formula & symmetry & case & functional & remark & result & expt. \\
\hline
CaTiCl5 & C2/c & - & r2SCAN & - & calculated energy band gap 0.8 eV & - \\
tetragonal Pt$_4$Zr$_3$Sb$_4$ & I-42m, tetragonal & - & LDA & - & harmonic average of the effective mass of holes over crystal directions 0.480 mₑ & - \\
tetragonal AlAgCoTi & I-4m2, tetragonal & - & LDA & - & mean atomic volume 14 A^3/atom & - \\
L12 Pd$_3$Ti & Pm-3m, cubic & - & r2SCAN+rVV10 & - & E$_f$ -0.7 eV/atom & Pd3Ti (P63/mmc): formation enthalpy = -260 kJ/mol (powder, direct synthesis calorimetry) \\
orthorhombic C$_2$H$_6$S$_2$ & P2$_1$2$_1$2$_1$, orthorhombic & +1.5% shear strain between [100] and [010] & r2SCAN+D3(BJ) & - & mean NN distance 1.192 Å; shortest C–X distance (X in the first shell) 1.088 Å; maximum distance from C to its first-shell neighbors 1.092 Å & - \\
monoclinic Ga$_4$In$_3$SbAs$_6$ & Cm, monoclinic & +2% biaxial strain in the (001) plane & r2SCAN & - & strain energy 8.114 meV/atom; average of the two in-plane principal stresses (tension taken as positive) 2.502 GPa & - \\
cubic Fe$_5$Hf & F-43m, cubic & -2% biaxial strain in the (001) plane & LDA & - & DOS near E$_F$ (about ±0.2 eV) 1.234 states/eV per atom; spin polarization near the Fermi level -31.58 %; maximum local spin moment 2.647 Bohr magnetons; MAE (positive for easy axis) 0.013 meV/atom; MCA energy density (+ easy axis, − easy plane) 0.183 MJ/m³; orbital moment m$_{orb}$ of the most strongly magnetic element 0.070 Bohr magnetons & - \\
cubic TaBaO$_3$ & Pm-3m, cubic & on the lattice of BaPuO3 & PBEsol & - & mean NN distance 2.354 Å; Ta-site bond length averaged over the 6 nearest neighbours 2.174 Å & - \\
orthorhombic GaSH & Amm2, orthorhombic & on the lattice of GaSF & HSE06+BSE & - & E$_b$^exc of the direct-exciton ground state 0.718 eV; spectral position of the lowest-energy bright exciton 3.303 eV; n(589 nm) with excitonic effects 2.353 & - \\
HfW2N3 & P21/m & - & r2SCAN & - & mean atomic volume 11 A^3/atom & - \\
Sc3Co2Al4 & P-6 & spins alternating (0001) planes & MS0 & - & magnetic moment per atom 0.1 μB per atom & - \\
monoclinic HgZn$_2$P$_6$F$_6$ & C2/m, monoclinic & - & r2SCAN & - & calculated direct band gap 1.208 eV & - \\
tetragonal MoTaTi$_4$Zr$_2$Ge$_4$ & I4mm, tetragonal & - & N12 & - & mean atomic volume 16 A^3/atom & - \\
TaPd6Al & P4/mmm & +2% uniaxial strain along [001] & revTPSS & - & calculated energy band gap 0.0 eV & - \\
rhombohedral ordered Mg$_{0.25}$Cd$_{0.75}$Te & R3m, rhombohedral & - & HSE06 & - & calculated direct band gap 1.818 eV & - \\
tetragonal SnCaRb$_2$Te$_4$ & I-42m, tetragonal & - & HSE06 & - & calculated energy band gap 2.1 eV & - \\
orthorhombic Cd$_2$GeO$_4$ & Pbam, orthorhombic & on the lattice of Cd2SnO4 & MN12-SX & - & calculated direct band gap 1.706 eV & - \\
CuGaTi2S6 & R3 & - & PBEsol & doubtful: the gap is so narrow that the bands may be inverted & harmonic average of the effective mass of holes over crystal directions 0.634 mₑ & - \\
cubic Ne & Im-3m, cubic & +2% biaxial strain in the (001) plane & LDA & doubtful & harmonic average of the effective mass of holes over crystal directions 4.483 mₑ & - \\
cubic AlRh$_2$Ti & Fm-3m, cubic & on the lattice of TiCo2Al & rVV10 & - & compression modulus 355 GPa & - \\
orthorhombic NiCoMnV & Pmmm, orthorhombic & - & SevenNet-0 (machine-learned potential) & doubtful: it relaxed to a cell whose proportions differ from the given one's by over 8% & softest optical mode frequency at q = 0 (negative if unstable) 20.13 1/cm & - \\
OsO2F4 & P61 & +0.5% biaxial strain in the (0001) plane & HSE06+D3(BJ) & - & calculated energy band gap 3.9 eV & - \\
rhombohedral TaSi$_3$C$_4$ & R3m, rhombohedral & - & SevenNet-l3i5 (machine-learned potential) & - & Hill shear modulus 93.63 GPa; isotropic Young's modulus in the Voigt–Reuss–Hill (VRH) scheme 241.1 GPa; stiffness matrix element C11 353.4 GPa; stiffness matrix element C12 118.5 GPa; stiffness matrix element C13 92.03 GPa; stiffness matrix element C33 392.7 GPa & - \\
SrCdCu$_4$O$_6$ & Pmm2, orthorhombic & - & r2SCAN & - & E$_f$ -1.2 eV/atom & - \\
ScCuTe2 & R-3m & - & PBEsol & - & calculated energy band gap 0.0 eV & - \\
orthorhombic Ga$_4$AuPdTi$_2$ & Amm2, orthorhombic & - & r2SCAN & - & DOS near E$_F$ (about ±0.2 eV) 0.666 states/eV per atom & - \\
double perovskite Ba2CdWO6 & Fm-3m & - & vdW-DF3-opt2 & - & Hill shear modulus 57.94 GPa; isotropic Young's modulus in the Voigt–Reuss–Hill (VRH) scheme 151.4 GPa; stiffness matrix element C11 215.2 GPa; stiffness matrix element C12 88.51 GPa; stiffness matrix element C44 54.61 GPa & - \\
orthorhombic InS & Pnnm, orthorhombic & +1% uniaxial strain along [001] & PBEsol & doubtful: it relaxed to a cell whose proportions differ from the given one's by over 8% & mean atomic volume 23 A^3/atom & unstrained InS (Pnnm): volume = 23.29 Å³/atom (diffraction) \\
monoclinic Co$_5$RuMoW & C2, monoclinic & -2.4% uniaxial strain along [010], other dimensions held & r2SCAN & - & mean NN distance 2.457 Å; shortest Ru–X distance (X in the first shell) 2.446 Å; maximum distance from Ru to its first-shell neighbors 2.602 Å & - \\
Cd2Zn3S2Te3 & R3m & - & Stillinger-Weber (force field) & - & Hill shear modulus 27.77 GPa; isotropic Young's modulus in the Voigt–Reuss–Hill (VRH) scheme 72.80 GPa; stiffness matrix element C11 106.6 GPa; stiffness matrix element C12 48.12 GPa; stiffness matrix element C13 40.94 GPa; stiffness matrix element C33 104.3 GPa & - \\
rhombohedral RhPbF$_6$ & R-3m, rhombohedral & - & BEEF-vdW & - & DOS near E$_F$ (about ±0.2 eV) 0.791 states/eV per atom; spin polarization near the Fermi level -97.16 %; maximum local spin moment 0.657 Bohr magnetons & - \\
PtPdSi & Pnma & - & WC & - & DOS near E$_F$ (about ±0.4 eV) 0.185 states/eV per atom & - \\